## Hf5 Sn2(0001) slab [#164]
DFT (r2SCAN) results
specific surface energy: 1.59 J m-2

## Ca1 Sb2 Zn2 [#164]
DFT (r2SCAN) results
ρ: 5.40 g/cm^3
decomposition energy (negative if stable): -42 meV atom⁻¹
cohesion energy: 2.58 eV/atom

## YInTe2 [R-3m]
r²SCAN+rVV10 results
ΔE_f: -1.15 eV/atom

## wurtzstannite Cu2HgGeS4
DFT (r2SCAN) results
computed smallest valence-to-conduction band separation at the same k-point: 0.36 eV
measured: band gap 1.6 eV (high-temperature orthorhombic)

## Dy3Al5O12 garnet
HSEsol results
volume: 10.6 A^3/atom

## wurtzite-stannite Cu2CdGeS4 [Pmn21], neutral S vacancy, S-rich
hybrid DFT (HSE06) results
E_form: 2.05 eV

## Hf1 Nb1 Te4 [#164]
r²SCAN+rVV10 results
volume: 28.9 A^3/atom

## trirutile MgTa2O6
DFT (r2SCAN) results
energy of the self-trapped electron level below the conduction band edge: 1.51 eV
self-trapping energy E_ST for electrons: 0.32 eV

## ordered FeGe0.5Si0.5 [#123]
DFT (r2SCAN) results
volume: 10.9 A^3/atom

## Ga2 Ta1 [#63]
DFT (r2SCAN) results
ρ: 11.08 g/cm^3
decomposition energy (negative if stable): 23 meV atom⁻¹
cohesion energy: 4.78 eV/atom
electronic density of states at the Fermi level N(E_F): 0.32 per eV per atom

## K3 Sb2 Sc1(010) slab [#72]
r²SCAN+rVV10 results
valence band maximum below the vacuum level: 2.43 eV

## Al1 Y1 [#63]
r²SCAN+rVV10 results
volume: 24.6 A^3/atom

## Ba1 Ge7 P12 [#148]
r²SCAN+rVV10 results
ρ: 3.32 g/cm^3
decomposition energy (negative if stable): 222 meV atom⁻¹
cohesion energy: 3.66 eV/atom

## ordered Rb1.75K0.25NaCeF6 [#1]
r²SCAN+U results
remark: the magnetic order is undecided
maximum on-site magnetic moment: 0.93 μ_B
μ_0M: 0.06 T
energy gain of the FM state over the most stable alternative spin configuration: 0.0 meV per magnetic atom

## Fe1 O3 Tm1 [#62]
hybrid DFT (HSE06) results
remark: 4f levels left out
computed bandgap energy: 3.67 eV

## Hf12 N7 Ti1 [#148]
DFT (r2SCAN) results
ΔE_f: -1.35 eV/atom

## Ti3P-type Ta3Si(101) slab
DFT (r2SCAN) results
specific surface energy: 2.85 J m-2

## La15YGa16O48 [R32]
hybrid DFT (HSE06) results
computed energy gap including spin-orbit interaction: 5.51 eV
ρ: 7.20 g/cm^3
decomposition energy (negative if stable): 27 meV atom⁻¹

## Ti3C2P [P63/mmc]
DFT (r2SCAN) results
remark: metallic, and in good metals electrons carry most of the heat
electron thermal conductivity k_e at room temperature (WF law): 31.00 W m-1 K-1
Debye sound velocity: 6.14 km/s
fastest elastic wave speed in any crystal direction: 9.81 km/s
lowest elastic wave velocity along any direction: 5.09 km/s
longitudinal acoustic impedance of the polycrystalline aggregate: 43.7 MRayl
κ_min (Cahill, 300 K): 1.52 W m-1 K-1

## BiO2 [C2/c]
DFT (r2SCAN) results
volume: 14.3 A^3/atom
measured: volume 13.98 Å³/atom (diffraction)

## Y2Ni2Ag [Cmmm]
DFT (r2SCAN) results
computed bandgap energy: 0.00 eV

## β-AgVO3 [Cm]
r²SCAN+rVV10 results
electron density-of-states effective mass: 6.80 mₑ
density of states effective mass of holes m_dh: 12.28 mₑ
minimum interband spacing to the next-higher band over near-edge electron states: 0.02 eV
lightest principal electron mass: 2.58 mₑ
maximum directional electron effective mass: 9.97 mₑ
magnitude of the exchange splitting of the conduction band edge: 0.00 eV

## Mn4 S8 Tl1 [#166]
DFT (r2SCAN) results
ΔE_f: -0.77 eV/atom

## In1 Na1 S2 [#33]
DFT (r2SCAN) results
volume: 26.9 A^3/atom
measured: In1 Na1 S2 (R-3m): volume 20.76 Å³/atom (diffraction)